* CoAu<sub>4</sub>Ni<sub>2</sub>Cu (P4mm): PET-OMat-S (machine-learned potential) second-order elastic constant C<sub>44</sub> 78.97 GPa, ν<sub>VRH</sub> 0.378, v<sub>L</sub> (polycrystal) 3.751 km/s, transverse sound velocity v<sub>t</sub> of the polycrystalline aggregate 1.659 km/s, elastic-constant Debye temperature T<sub>D</sub> 228.6 K
* CO<sub>2</sub> phase III, at 4 gigapascals: PET-OMat-S+D3(BJ) (machine-learned potential) cell volume per atom 11.9 Å³/atom [measured: CO2 (Pa-3) at ambient pressure: volume = 14.82 Å³/atom (150 K, diffraction)]